compound  space group  case  experimental value  method  remark  result
intermetallic Ba4Ni  Fdd2  -  -  DFT (r2SCAN)  -  lattice constant a 14.90 Å; lattice constant b 15.23 Å; lattice constant c 9.134 Å; density 3.897 g/cm³; mean distance to the nearest neighbour 3.065 Å
C14H14N4O6  P-1  +1.5% uniaxial strain along [100]  C14H14N4O6 (P-1): a = 3.671, b = 7.603, c = 12.478 Å (single crystal, 100 K, single-crystal X-ray diffraction, on the paper's own axes)  r²SCAN+D3(BJ)  doubtful: two programs disagree under rVV10  lattice constant a 3.693 Å
ordered YSc1.5Ga0.5N3  Pm  -  -  hybrid DFT (HSE06)  -  lattice constant a 5.670 Å; lattice constant b 3.237 Å; lattice constant c 7.918 Å; density 5.330 g/cm³; mean distance to the nearest neighbour 2.249 Å; β of the conventional cell 91.02 °
V2RhPt  Cmmm  -  -  DFT (r2SCAN)  -  lattice constant a 5.405 Å; lattice constant b 7.536 Å; lattice constant c 2.698 Å; density 12.09 g/cm³; mean distance to the nearest neighbour 2.682 Å